Simulation summary

antifluorite Li2Se / PBE+D3(BJ) / calculated lowest direct band-gap energy E_dir: 3.659 eV
zinc selenide (ZnSe), slab cut parallel to the (110) plane, roughly 12 Å in thickness, outermost Se sites occupied by Te / HSE / calculated lowest direct band-gap energy E_dir: 2.269 eV
LiSbTe2(11-20) in P-3m1, t_film = 8.5 Å / HSE06@PBE / calculated lowest direct band-gap energy E_dir: 1.031 eV
zinc indium aluminum sulfide (ZnInAlS4) in R3m, (11-20)-oriented surface, t_film = 9.9 Å / r²SCAN+rVV10 / calculated lowest direct band-gap energy E_dir: 1.694 eV
scandium selenide (Sc2Se3) in Pnma, (010)-oriented surface, t_film = 7.6 Å / HSE / calculated lowest direct band-gap energy E_dir: 2.502 eV [measured: bulk Sc2Se3 (Fddd): band gap = 2.13 eV]
Bi2Te3 in R-3m, sheet, 3 layers / HSE06+D3(BJ) / calculated lowest direct band-gap energy E_dir: 0.761 eV [measured: bulk Bi2Te3 (R-3m): smallest direct gap = 0.18 eV]
ordered Hf0.5Zr0.5O2(010) in Pc, t_film = 10.1 Å / GGA-PBEsol / calculated lowest direct band-gap energy E_dir: 3.491 eV
mercury zinc telluride (Hg2ZnTe3) in Imm2, (010)-oriented surface, t_film = 6.9 Å / HSEsol / calculated lowest direct band-gap energy E_dir: 1.669 eV
lanthanum niobium oxide (LaNbO4) in I41/a, (001)-oriented surface, t_film = 11.5 Å / optB88-vdW / calculated lowest direct band-gap energy E_dir: 3.895 eV [measured: bulk LaNbO4 (monoclinic fergusonite, C2/c): band gap = 4.35 eV (powder, UV-vis diffuse reflectance)]
anatase-type SnO2(100) in I41/amd, t_film = 4.0 Å / LDA / calculated lowest direct band-gap energy E_dir: 1.825 eV [measured: SnO2 (P42/mnm): band gap = 3.5 eV (n-type electrode)]
T2-MgAl2C2 in P-3m1, (10-11) surface, 5.2 Å film / GGA-PBE / calculated lowest direct band-gap energy E_dir: 1.535 eV
OsRuAl4 intermetallic in C2/m / HSE / calculated lowest direct band-gap energy E_dir: 1.168 eV
B-Ta2O5(001) in C2/c, t_film = 8.0 Å / optB86b-vdW / calculated lowest direct band-gap energy E_dir: 3.053 eV [measured: bulk Ta2O5 (Amm2): band gap = 4.0 eV (powder, diffuse reflectance)]
Na3PN2O6 in Imm2 / HSE06@PBE / calculated lowest direct band-gap energy E_dir: 4.203 eV
rhombohedral MoS2, 2D sheet, 2-layer slab / HSE06@PBE / calculated lowest direct band-gap energy E_dir: 2.201 eV
GeSi2N4 in P21/m, (010) surface, 7.4 Å film / HSE06@PBE / calculated lowest direct band-gap energy E_dir: 2.339 eV